DFT results

We ran PET-MAD-S 1.6 (machine-learned potential) on AlB2-type ZrB₂ (-3.6% (0001) biaxial strain) and found that its average volume per atom is 9.8 A^3/atom. When unstrained ZrB2 (P6/mmm) is measured, the volume is 10.18 Å³/atom (diffraction).

When Ti₄C₃ in R3̄m (+3% (101̄0) biaxial strain) is calculated with PET-OMAD-S (machine-learned potential), the average volume per atom is 12.7 A^3/atom.

When δ-WN in P-6m2 is calculated with GGA-PBE, the average volume per atom is 10.3 A^3/atom. As measured, it has a volume of 10.23 Å³/atom (diffraction).

When VZn3 in Pm-3m (-1.5% biaxial strain in the (001) plane) is calculated with WC, the average volume per atom is 13.0 A^3/atom. When unstrained VZn3 (Pm-3m) is measured, the volume is 14.24 Å³/atom (diffraction).

We ran r²SCAN on kappa-Al₂O₃ (+1.2% (010) biaxial strain) and found that its average volume per atom is 9.1 A^3/atom. When unstrained Al2O3 (Pna21) is measured, the volume is 8.97 Å³/atom (diffraction).

When ilmenite ZnSnO₃ is calculated with MACE-MPA-0 (machine-learned potential), the average volume per atom is 11.9 A^3/atom.

When W3GeSi5 in Fmm2 is calculated with r²SCAN, the average volume per atom is 13.7 A^3/atom.

When NbWSi₄ in C2/m (+1.5% uniaxial strain parallel to [010]) is calculated with GGA-PBE, the average volume per atom is 14.3 A^3/atom.

We ran PET-MAD-S 1.6 (machine-learned potential) on Si7C in P-43m and found that its average volume per atom is 17.2 A^3/atom.

We ran GGA-PBEsol on ordered Si₀.₅Ge₀.₅ in Imm2 and found that its average volume per atom is 21.3 A^3/atom.

We ran GGA-PBEsol on Ba2PbSnO6 in P4/mmm and found that its average volume per atom is 15.0 A^3/atom.

We ran GGA-PBEsol on Hg3Zn3STe5 in P3m1 and found that its average volume per atom is 29.7 A^3/atom.

We ran r²SCAN+D4 on antifluorite Mg₂C (-1.2% uniaxial strain parallel to [001]) and found that its average volume per atom is 13.0 A^3/atom.

We ran SevenNet-l3i5 (machine-learned potential) on ordered Hf₀.₂Zr₀.₈O₂ in I4/m (+0.5% (100) biaxial strain) and found that its average volume per atom is 11.4 A^3/atom.

When Mg2TiSiO6 in R3 (-3% uniaxial strain along [1-100]) is calculated with rigid-ion Morse (force field), the average volume per atom is 9.8 A^3/atom.

When In₂AlN₂As in P3m1 is calculated with r²SCAN, the average volume per atom is 17.7 A^3/atom.

We ran MACE-MPA-0 (machine-learned potential) on LiPrTl₂ in R3̄m (-3.6% (101̄0) biaxial strain) and found that its average volume per atom is 26.1 A^3/atom.

When chalcopyrite MgSiN2 in I-42d (+1.6% uniaxial strain along [001]) is calculated with GGA-PBEsol, the average volume per atom is 10.6 A^3/atom.

When NdGa in Cmcm is calculated with PET-OMat-S (machine-learned potential), the average volume per atom is 26.5 A^3/atom. In the lab, NdGa (Cmcm) shows a volume of 26.04 Å³/atom (diffraction).

We ran PET-OMAD-S (machine-learned potential) on Sc₃In₂BN₆ in P3m1 and found that its average volume per atom is 10.7 A^3/atom.

We ran PET-OMat-S+D3(BJ) (machine-learned potential) on In₂Ga₂Se₃Te in P3m1 (-1.5% (0001) biaxial strain) and found that its average volume per atom is 27.6 A^3/atom.

When ordered Ga₀.₅Al₀.₅P in R3m (R3m ordering, 12% unlike pairs) is calculated with MACE-MPA-0 (machine-learned potential), the average volume per atom is 20.8 A^3/atom.

When BaCdTe₂ in R3̄m (at 6 gigapascals) is calculated with PET-OMAD-S (machine-learned potential), the average volume per atom is 30.1 A^3/atom.

We ran GGA-PBE on ordered Ge₀.₂₅Si₀.₇₅ in P3m1 (-1.2% (0001) biaxial strain) and found that its average volume per atom is 20.8 A^3/atom.